Task: estimate the MACE-MPA-0 (machine-learned potential) result for FePb (P6/mmm).
Answer: volume 20.3 Å³/atom

Q: What does DFT (PBEsol) give for LiLuSeTe (P3m1)?
A: The volume is 26.5 Å³/atom.

Q: What does r2SCAN+D3(BJ) give for CdHg2SeTe2 (P3m1)?
A: The volume is 32.8 Å³/atom.

Q: What does HSE06 hybrid DFT give for K2NaLiZn2O4 (Cm)?
A: The calculated band gap is 3.33 eV.

Task: estimate the DFT-LDA result for RbZnP (P-6m2).
Answer: volume 24.3 Å³/atom

Task: estimate the SevenNet-l3i5 (machine-learned potential) result for rubidium tellurate (I4/mmm).
Answer: shear modulus (Hill average) 29.89 GPa, Young's modulus (Hill average) 71.16 GPa, elastic constant C11 146.4 GPa, elastic constant C12 18.23 GPa, elastic constant C13 14.22 GPa and elastic constant C33 34.58 GPa

Q: What does r2SCAN meta-GGA give for cadmium(II) oxide (Pm-3n)?
A: The bulk modulus is 86 GPa.
Experimentally, CdO (monteponite, Fm-3m) has a bulk modulus of 148 GPa (298 K, isothermal, K' fixed at 4).

Task: estimate the DFT (PBEsol) result for chalcopyrite ZGP (I-42d) ((001) in-plane biaxial strain of -0.5%).
Answer: volume 19.6 Å³/atom
Experiment gives unstrained ZnGeP2 (I-42d) a volume of 20.05 Å³/atom (diffraction).

Q: What does HISS+SOC give for LaRhGe (P-6m2) (fixed LaNiGe cell)?
A: The density of states within about 0.2 eV of the Fermi level is 0.683 states/eV per atom and the mean Fermi velocity is 4.341 10⁵ m/s.

Q: What does r2SCAN+D3(BJ)-ATM give for MgGa2SnN4 (I-42m)?
A: The energy of formation is -0.57 eV/atom.

Q: What does optB88-vdW give for Li3Tl2Br5 (C2/m) (-0.5% biaxial strain in the (001) plane)?
A: The energy relative to the unstrained cell is 0.166 meV/atom and the mean in-plane stress, positive in tension is -0.194 GPa.

Task: estimate the WC result for Sc2CoIn (P4/mmm) (remark: doubtful: it includes the strain energy of another functional's geometry).
Answer: energy of formation -0.45 eV/atom

Q: What does DFT (PBEsol) give for Ti2HfMo2 (R-3m) (on the lattice of Ti2TaMo2)?
A: The density of states within about 0.2 eV of the Fermi level is 1.237 states/eV per atom, the Drude plasma energy (mean over directions) is 4.487 eV, the Drude plasma energy (in the basal plane) is 3.869 eV, the Drude plasma energy (along c) is 5.518 eV, the resistivity times mean free path, ρλ (mean over directions) is 8.427 10⁻¹⁶ Ω m² and the resistivity times mean free path, ρλ (in the basal plane) is 10.51 10⁻¹⁶ Ω m².

Q: What does DFT (PBEsol) give for Cr2CSn (P63/mmc) (fixed V2CSn cell)?
A: The calculated band gap is 0.00 eV.

Q: What does r2SCANh give for 2H-tungsten(IV) selenide (P63/mmc) ((0001) in-plane biaxial strain of +1.5%)?
A: The calculated band gap is 1.49 eV.
In the lab, unstrained WSe2 (P63/mmc) shows a band gap of 1.22 eV (indirect).

Q: What does r2SCAN+SOC give for Fr2KYI6 (Fm-3m)?
A: The energy of formation is -1.84 eV/atom.

Task: estimate the RS-DDH result for Zn3MoO6 (R3).
Answer: calculated smallest direct gap 3.413 eV

Task: estimate the DFT (PBEsol) result for Rh4AgLi (Pmmm) (+3.6% shear strain between [010] and [001]) (remark: without LO-TO splitting).
Answer: top optical phonon 534 cm-1

Q: What does DFT (PBEsol) give for HfNb2TiN2 (Pm)?
A: The density of states within about 0.2 eV of the Fermi level is 0.440 states/eV per atom, the shear modulus (Hill average) is 121.5 GPa, the Young's modulus (Hill average) is 310.1 GPa, the Drude plasma energy (mean over directions) is 2.973 eV, the resistivity times mean free path, ρλ (mean over directions) is 19.52 10⁻¹⁶ Ω m² and the Poisson's ratio (Hill average) is 0.277.

Q: What does DFT-LDA give for L12 NbRu3 ([001] axis strained uniaxially by +1%)?
A: The lowest optical phonon at the zone centre (negative if imaginary) is 142.8 cm⁻¹.

Q: What does r2SCAN+D3(BJ)-ATM give for ZrSnBr8 (P2) (remark: without LO-TO splitting)?
A: The top optical phonon is 284 cm-1.

Task: estimate the MGGAC result for NaLiNb2O4 (P-3m1) (1 + 1 superlattice).
Answer: calculated band gap 1.99 eV

Task: estimate the SCAN+rVV10 result for Hf2SiGeO8 (C222).
Answer: calculated smallest direct gap 4.173 eV

Task: estimate the r2SCAN meta-GGA result for Ag4Au4Se3S (Cm).
Answer: energy of formation -0.10 eV/atom